Computed values

crystal	space group	system	observed	functional	remark	result
rocksalt CaSe	Fm-3m	-	-	DFT (PBEsol)	-	average volume per atom 25 Å^3/atom
Tl2TeBr6	P4/mnc	on the r2SCAN+rVV10 structure	optical gap 2.06 eV (optical)	HISS	-	theoretical lowest direct bandgap 3.06 eV
Mn3Si	Fm-3m	-	formation enthalpy -137 kJ/mol, or -0.356 eV/atom (298 K)	DFT (PBEsol)	-	heat of formation -0.3 eV atom⁻¹
C	Fd-3m	-	volume 5.67 Å³/atom (283 K, diffraction)	RPBE	-	average volume per atom 6 Å^3/atom
demicheleite-(Cl) (BiSCl)	-	structure from r2SCAN with the rVV10 vdW correction	band gap 1.9 eV (powder)	DD-RSH-CAM with spin-orbit coupling	-	theoretical VBM–CBM gap 2.2 eV
zincblende GaAs	-	-	formation enthalpy -17 kcal/mol (298 K)	hybrid DFT (HSE06)	-	heat of formation -0.5 eV atom⁻¹
hexagonal TaB2	-	-	volume 8.93 Å³/atom (diffraction)	hybrid DFT (HSE06)	-	average volume per atom 9 Å^3/atom
monoclinic K2SiO3	P21/c	-	-	DFT (LDA)	-	unit-cell edge length a 6.132 Å; cell parameter along the b axis 12.492 Å; unit-cell edge length c 15.403 Å; unit-cell angle β 107.17 °
calcite-type MnCO3	-	-	bulk modulus 114 GPa (rhodochrosite)	revPBE+D3	D3 may have made this false	B_0 100 GPa
rock-salt MgS	Fm-3m	-	-	B3LYP	-	theoretical lowest direct bandgap 5.11 eV
cubic GdRh	Pm-3m	-	GdRh (phase not stated): saturation moment per atom 3.3 μB (4.2 K)	revPBE+D3	-	net magnetization 3.5 μ_B/atom
orthorhombic AgNbO3	Pbcm	-	band gap 2.8 eV (polycrystal, UV-vis absorption)	SCAN	-	theoretical lowest direct bandgap 2.12 eV
CsCl-type TlBr	-	-	shear modulus 8.96 GPa (CsCl type, single crystal, 298 K, Hill average of single-crystal constants, ultrasonic pulse), Young's modulus 23 GPa, Poisson's ratio 0.32, C11 37.8 GPa (cubic, single crystal, 293 K), C12 14.58 GPa (cubic, single crystal, 298 K)	HSE06+D3	-	modulus of elasticity in shear (isotropic) 11.7 GPa; orientation-averaged Young's modulus 30.5 GPa; isotropic Poisson's ratio 0.299; elastic stiffness c11 42.6 GPa; elastic stiffness c12 16.5 GPa; elastic stiffness c13 16.5 GPa
RhSb3	Im-3	-	bulk modulus 95 GPa (skutterudite, powder, 298 K, Birch fit below 10 GPa, B0' fixed at 6, high-pressure XRD)	SCAN	-	B_0 103 GPa
cubic EuF2	Fm-3m	-	-	vdW-DF2	-	theoretical VBM–CBM gap 0.0 eV
orthorhombic Rb2AgVS4	Fddd	-	a = 5.82, b = 13.359, c = 23.184 Å (diffraction, on the paper's own axes)	DFT (r2SCAN)	-	unit-cell edge length a 5.822 Å; cell parameter along the b axis 13.519 Å; unit-cell edge length c 23.390 Å
pyrochlore Yb2Ti2O7	-	-	a = 10.03 Å (pyrochlore)	SCAN	-	unit-cell edge length a 9.994 Å
orthorhombic BaMgF4	Cmc21	-	refractive index 1.4604 (single crystal, middle principal value)	RPBE	of the electrons alone, at long wavelengths	real part of the refractive index 1.48; double refraction 0.0372
Ni3Si	Pm-3m	-	formation enthalpy -149.1 kJ/mol (298 K)	hybrid DFT (HSE06)	-	heat of formation -0.4 eV atom⁻¹
C14 ScFe2	P63/mmc	-	-	r²SCAN+rVV10	-	E_coh 4.83 eV atom⁻¹
olivine-type BeAl2O4	-	-	shear modulus 160 GPa (chrysoberyl, single crystal, 298 K, isotropic average), Young's modulus 446 GPa, Poisson's ratio 0.3	r²SCAN0	-	modulus of elasticity in shear (isotropic) 173 GPa; orientation-averaged Young's modulus 423 GPa; isotropic Poisson's ratio 0.219; elastic stiffness c11 473 GPa; elastic stiffness c12 134 GPa; elastic stiffness c13 118 GPa
monoclinic PbSiO3	P2/c	-	-	hybrid DFT (HSE06)	-	theoretical VBM–CBM gap 4.3 eV
orthorhombic TiB	Pnma	-	formation enthalpy -160.25 kJ/mol (298 K)	vdW-DF2	-	heat of formation -0.7 eV atom⁻¹
spinel-type K2Cd(CN)4	-	-	-	revTPSS	-	B_0 14 GPa
orthorhombic Al2W3O12	-	-	-	optB88-vdW	-	heat of formation -2.6 eV atom⁻¹
β-Mo2N	-	-	-	AM05	-	Mo spin moment 0.00 μB
LiGaO2	Pna21	-	-	hybrid DFT (HSE06)	-	heat of formation -2.1 eV atom⁻¹
cubic AgSbO3	Fd-3m	based on the r2SCAN crystal structure	band gap 2.3 eV (powder, spectroscopic ellipsometry)	r²SCAN with independent particles and HSE06's gap, where absorption reaches 1 per μm	-	theoretical E_g (optical) 2.99 eV
CdSc2S4	Fd-3m	on the r2SCAN structure	optical gap 2.3 eV (spinel, optical absorption)	r²SCANh	-	theoretical VBM–CBM gap 2.0 eV
pyrite-type MnSe2	Pa-3	-	-	BEEF-vdW	-	theoretical lowest direct bandgap 0.67 eV
full-Heusler Ni2HfSn	Fm-3m	-	Debye temperature 280 K (calorimetric, low-temperature specific heat)	r²SCAN+D4	-	v_L 4.66 km/s; S-wave velocity V_S 2.25 km/s; Debye temperature T_D 300 K
olivine LiMgPO4	-	-	static permittivity 6.4 (ceramic, microwave, sintered at 950 C for 2 h)	revPBE+D3	-	static k value 7